Calculated properties

Formula  Space group  System  Method  Theoretical band gap [eV]  lab value
Cd-Al compound CdAl  R3̄m  -  PBEsol+D3(BJ)  0.0  -
B2 KCl  Pm-3m  (110) surface, 15.9 Å film  PBE0@PBE  6.3  bulk KCl (rock-salt, Fm-3m): band gap 8.5 eV (approximate)
In₂AlBSb₂As₂  Cmm2  -  DFT-PBE  0.0  -
ZrPtS₂Se₂  Pm  2D sheet, 4 layers  DFT (LDA)  0.2  -
(112̄0)-oriented CuPt-ordered InAlP₂ surface  R3m  4.0 Å film  WC  2.1  In0.5Al0.5P (zincblende random alloy, F-43m): smallest direct gap 2.6 eV (film, low-temperature optical absorption)
WMo₂Re₂S₁₀ (tungsten molybdenum rhenium sulfide)  Cm  2D sheet, 2 layers  DFT-PBE  0.2  -
cubic HfO₂  -  -  HSE03  5.1  HfO2 (phase not stated): band gap 6.0 eV
ilmenite-type LiNbO₃  -  -  DFT (LDA)  3.9  LiNbO3 (trigonal, R3c): band gap 4.0 eV
HfSnO4  C2/m  -  DFT-PBEsol  3.3  -
(101̄0)-oriented Pb₆S₅Se surface  P3̄m1  11.1 Å film  LAK  1.2  -
SnO₂ (tin oxide)  P3₁21  (0001) surface plane, 10.6 Å film  DFT-PBE  1.8  bulk SnO2 (P42/mnm): band gap 3.6 eV (300 K, optical)
MgZnO₂ (magnesium zinc oxide)  P3m1  -  DFT (LDA)  1.8  Mg0.5Zn0.5O (alloy): band gap 4.5 eV (film, metastable solid solution)
ZrTi4N5  Immm  (001) surface, 22.8 Å film  optB88-vdW  0.0  -
GaAlN2  P3m1  -  PBE0@PBE  4.9  -
Ga2AsSb  P3m1  -  DFT-PBEsol  0.0  GaAs0.5Sb0.5 (alloy, F-43m): band gap 0.81 eV
ZrCl  R-3m  -  DFT (LDA)  0.0  -
In3PAs2  Imm2  (100) surface, 6.4 Å film  hybrid DFT (HSE06)  1.1  bulk In3PAs2 (alloy, F-43m): band gap 0.7 eV (0 K, transmission edge and photoluminescence)
rhombohedral GeSe  -  2D sheet, 5 layers  vdW-DF-C09  0.0  GeSe (Pnma): band gap 1.26 eV (nanostructure, 4 layers, diffuse reflectance)
TiSi (titanium silicide)  -  (001) slab, about 10 Å thick, with V for the outermost Si  DFT (LDA)  0.0  -
HfTiSi₂ (hafnium titanium silicide)  P2₁/m  (010) surface plane, 5.6 Å film  DFT (r2SCAN)  0.0  -
Te  P3₁21  -  hybrid DFT (HSE06)  0.8  band gap 0.32 eV (300 K, direct)
GaTa4Se8  F-43m  (001) surface, 10.3 Å film  DFT-PBE  0.0  bulk GaTa4Se8 (cubic lacunar spinel (high-temperature phase), F-43m): band gap 0.15 eV (single crystal, four-probe dc resistivity)
Ca4SiI3Br  P-43m  -  hybrid DFT (HSE06)  1.2  -
CdTe (cadmium telluride)  -  (110) surface plane, 7.0 Å film  revPBE  1.6  bulk CdTe (F-43m): band gap 1.5 eV (bulk)
rock-salt NbC  Fm-3m  (001) surface, 8.9 Å film  DFT (r2SCAN)  0.0  bulk NbC (NaCl type, Fm-3m): band gap 0 eV (a metal, no gap)
Mg₃CdO₄ (magnesium cadmium oxide)  P3m1  -  DFT (r2SCAN)  1.7  -
Na₂LiGaAs₂ (sodium lithium gallium arsenide)  Cmce  -  DFT (LDA)  0.5  -
stishovite (SiO₂)  -  (110) surface plane, 14.8 Å film  DFT-PBEsol  3.8  bulk SiO2 (P42/mnm): optical gap 8.75 eV (single crystal, 290 K, optical absorption threshold)
Cs2AgGaF6  Fm-3m  (110) surface, 9.5 Å film  DFT-PBE  2.6  -
SrCaH₄ (strontium calcium hydride)  Pmc2₁  (010) surface plane, 13.9 Å film  HSE06+D3(BJ)  3.5  -
InSe (indium selenide)  Pnnm  (010) surface plane, 22.1 Å film  WC  0.0  bulk InSe (phase not stated): band gap 1.3 eV (298 K, direct, bulk)
Cd6Hg2MgZnSe10  P1  -  DFT (r2SCAN)  0.8  -